Calculated properties

## monoclinic WPt3 [C2/m, no. 12]
r2SCAN meta-GGA results
volume: 15 Å³/atom

## orthorhombic NiBi3 [Pnma, no. 62]
revTPSS results
volume: 26 Å³/atom

## tetragonal Ta4Tc [I4/m, no. 87]
r2SCAN meta-GGA results
volume: 17 Å³/atom

## monoclinic ordered NaIn0.5Ga0.5Se2 [P2/m, no. 10]
r2SCAN meta-GGA results
volume: 24 Å³/atom

## monoclinic CuTe (copper(II) telluride) [Cm, no. 8], spin polarization neglected
r2SCAN meta-GGA results
volume: 24 Å³/atom
experiment: CuTe (Pmmn): volume = 22.45 Å³/atom (diffraction)

## monoclinic KFeSiO4 [Cc, no. 9]
r²SCAN+U results
volume: 15 Å³/atom

## trigonal Sc3Zr6C8 [P3m1, no. 156]
r2SCAN meta-GGA results
volume: 14 Å³/atom

## orthorhombic AlTeI [Pnma, no. 62]
r²SCAN+rVV10 results
volume: 36 Å³/atom

## Ba2MnNi2 [P-3m1]
r²SCAN+rVV10 results
volume: 29 Å³/atom

## monoclinic La2NiGaO6 [P21/c, no. 14]
r²SCAN+U results
volume: 12 Å³/atom

## MgAl4As4S [R3m]
r2SCAN meta-GGA results
volume: 23 Å³/atom

## tetragonal Ti6TaPd9 [P4/nmm, no. 129]
r2SCAN meta-GGA results
volume: 16 Å³/atom

## cubic Co3O4 (tricobalt tetraoxide) [Fd-3m, no. 227]
HSE06 hybrid DFT results
volume: 9 Å³/atom
experiment: volume = 9.37 Å³/atom (diffraction)

## Cu3B2O6 [P-1]
r²SCAN+U+rVV10 results
volume: 10 Å³/atom
experiment: volume = 10.25 Å³/atom (diffraction)

## hexagonal ZrCu2Zn3 [P6/mmm, no. 191]
r2SCAN meta-GGA results
volume: 14 Å³/atom

## monoclinic CsBa4CuTa2Nb4O20 [Pm, no. 6]
r2SCAN meta-GGA results
volume: 16 Å³/atom

## orthorhombic In8Ga3N11 [Cmc21, no. 36]
r2SCAN meta-GGA results
volume: 14 Å³/atom

## NaIr3GaAl2 [P4/nmm]
r²SCAN+rVV10 results
volume: 16 Å³/atom

## orthorhombic WCoB [Pnma, no. 62]
r2SCAN meta-GGA results
volume: 10 Å³/atom
experiment: volume = 10.20 Å³/atom (diffraction)

## tetragonal Ti2TaRe2Au2 [I4/mmm, no. 139]
r2SCAN meta-GGA results
volume: 16 Å³/atom

## monoclinic HgCd2Te3 [Cc, no. 9]
r²SCAN+rVV10 results
volume: 35 Å³/atom

## orthorhombic Ru3AlGe2 [Cmmm, no. 65]
r2SCAN meta-GGA results
volume: 13 Å³/atom

## trigonal K2BeC6H3 [P-3c1, no. 165]
r²SCAN+rVV10 results
volume: 13 Å³/atom

## monoclinic CuMgZnTe3 [C2/m, no. 12]
r²SCAN+rVV10 results
volume: 28 Å³/atom